DFT results

When unstrained TaP (non-centrosymmetric body-centred tetragonal (NbAs type), I41md) is measured, the highest zone-centre phonon is 410.9 cm⁻¹ (single crystal, 300 K, polarized micro-Raman). PBEsol predicts that TaP in I4_1md (ε = -4.5% along [100], all other strain components zero) (remark: without LO-TO splitting) has a highest phonon wavenumber at q = 0 (without LO–TO splitting) of 430 cm-1.

PBEsol gives Sn2N2S in P63/mmc (remark: doubtful: the cell is unstable against strain in DFT) an elastic stiffness constant C11 of 156.3 GPa, an elastic stiffness constant C12 of 166.6 GPa, an elastic stiffness constant C13 of 91.70 GPa, an elastic stiffness constant C33 of 207.3 GPa and an elastic stiffness constant C44 of -36.49 GPa.

PBE gives CsFe2SiAs in I4mm (+1.5% biaxial strain in the (001) plane) a DOS near EF (about ±0.2 eV) of 0.890 states/eV per atom, a spin polarization ratio near the Fermi energy of -70.61 % and a maximum local spin moment of 1.316 Bohr magnetons.

PBEsol gives ordered Ni3Ga0.5Al0.5 in P4/mmm ((001) in-plane biaxial strain of -1.5%) a unit-cell parameter a of 3.470 Å, a length of lattice vector c of 7.185 Å, a density of 8.614 g cm⁻³, a mean nearest-neighbor separation of 2.454 Å, a smallest first-neighbour distance of gallium of 2.454 Å and a largest Ga–ligand distance in the first coordination shell of 2.502 Å.

revPBE+D3(BJ) predicts that zinc-blende BeSe in F-43m has a V/N of 16.4 Å³ per atom.

r²SCAN predicts that CrMo5Zr2N8 in P2/m (external pressure of 6 GPa) has a unit-cell parameter a of 4.954 Å, a cell parameter along the b axis of 2.894 Å, a length of lattice vector c of 11.30 Å, a density of 8.466 g cm⁻³, a mean nearest-neighbor separation of 2.137 Å and a smallest first-neighbour distance of nitrogen of 2.058 Å.

rev-vdW-DF2 gives ordered Hf0.5Zr0.5N in P4/mmm (uniaxial strain ε = +1% along [100]) a DOS near EF (about ±0.2 eV) of 0.311 states/eV per atom, an average Fermi velocity of 10.05 10⁵ m/s, an elastic strain energy of 1.265 meV atom⁻¹ and a tension-positive uniaxial stress of 3.378 GPa.

LDA predicts that Ni4CoSi10 in R-3m ((0001) in-plane biaxial strain of +1.2%) has a V/N of 12.9 Å³ per atom.